DFT results

Within SevenNet-l3i5+D3(BJ) (machine-learned potential), 2H-WSe₂ (+2% [1-100] uniaxial strain) is found to have a volume of 20 Å³/atom. Experimentally, unstrained WSe2 (P63/mmc) has a volume of 20.15 Å³/atom (diffraction).

SiGe₂N₄ [No. 122] ((001) in-plane biaxial strain of -1%) was studied in WC, where its volume equals 11 Å³/atom.

lonsdaleite (C) [No. 194] was studied in RPBE, where its volume equals 6 Å³/atom. In the lab, it shows a volume of 5.56 Å³/atom (diffraction).

Within PBEsol, Lu₄Ti₃O₁₂ [No. 148] ((0001) in-plane biaxial strain of -2%) is found to have a volume of 11 Å³/atom.

MgCdSSe [R3m] was studied in vdW-DF, where its volume equals 28 Å³/atom.

LiNbO3-type TiFeO₃ ((0001) in-plane biaxial strain of +2.25%) was studied in PBEsol, where its volume equals 10 Å³/atom. Experiment gives unstrained TiFeO3 (R-3) a volume of 10.53 Å³/atom (diffraction).

Hg₂SSe [No. 156] was studied in PET-OMat-S (machine-learned potential), where its volume equals 29 Å³/atom.

HfC [No. 194] was studied in rev-vdW-DF2, where its volume equals 13 Å³/atom.

Within MACE-MPA-0 (machine-learned potential), Hf₂Ta₃NbC₆ [No. 6] is found to have a volume of 12 Å³/atom.

Within PET-OMAD-S (machine-learned potential), Hf₂Ti₃VN₆ [No. 8] is found to have a volume of 10 Å³/atom.

Within r2SCAN, Ti₂MoPtSi₄ [No. 6] (at a pressure of 16 GPa) is found to have a volume of 14 Å³/atom.

TiSi₂O₆ [No. 21] (at a pressure of 2 GPa) was studied in PBEsol, where its volume equals 15 Å³/atom.

Within rVV10, WTa3Se4Te4 [P3m1] (+1.5% uniaxial strain along [0001]) is found to have a volume of 25 Å³/atom.

Within PBE, Co3IrSi4 [R3] is found to have a volume of 12 Å³/atom.

SnGe [No. 186] (-2.4% [0001] uniaxial strain) was studied in LDA, where its volume equals 27 Å³/atom.

AlB₅P₆ [No. 189] (at a pressure of 6 GPa) was studied in PBE+D3(BJ), where its volume equals 14 Å³/atom.

WGeO₄ [No. 52] ((010) in-plane biaxial strain of +1%) was studied in PBE, where its volume equals 14 Å³/atom.

spinel CdGa₂O₄ was studied in SevenNet-0 (machine-learned potential), where its volume equals 12 Å³/atom.

Ga3AlAs4 [Cm] was studied in GFN1-xTB (tight binding), where its volume equals 23 Å³/atom.

Within PET-OMat-S (machine-learned potential), WPt₆Al₆ [No. 8] ((001) in-plane biaxial strain of -3%) is found to have a volume of 16 Å³/atom.

Within PBEsol, LiAuSb [P-43m] is found to have a volume of 22 Å³/atom.

CdHg4Te5 [I-4m2] was studied in MACE-MPA-0+D3(BJ) (machine-learned potential), where its volume equals 35 Å³/atom.

Within PBEsol, La2BiFeO6 [R-3] is found to have a volume of 14 Å³/atom.

Within MACE-MPA-0 (machine-learned potential), Nb3AlN4 [Pm-3m] is found to have a volume of 11 Å³/atom.

antifluorite Mg₂Sn [No. 225] was studied in MACE-MPA-0 (machine-learned potential), where its volume equals 26 Å³/atom. In experiments on Mg2Sn (Fm-3m), the volume is 25.80 Å³/atom (diffraction).

Within PBEsol, Au3Cu3Sn2 [Amm2] is found to have a volume of 17 Å³/atom.

Within LDA, SiGe [No. 166] (+0.5% [0001] uniaxial strain) is found to have a volume of 21 Å³/atom.

CuNi₃ [No. 139] (at a pressure of 6 GPa) was studied in PBEsol, where its volume equals 10 Å³/atom.

PtH [Fm-3m] was studied in PBEsol, where its volume equals 9 Å³/atom.

Within PET-OMAD-S (machine-learned potential), PbSnSSe [No. 160] is found to have a volume of 26 Å³/atom.

Within PBE, MnZnOS [No. 156] (-1.5% [0001] uniaxial strain) is found to have a volume of 17 Å³/atom.

ZnTiO₃ [No. 221] (at a pressure of 8 GPa) was studied in rigid-ion Morse (force field), where its volume equals 11 Å³/atom.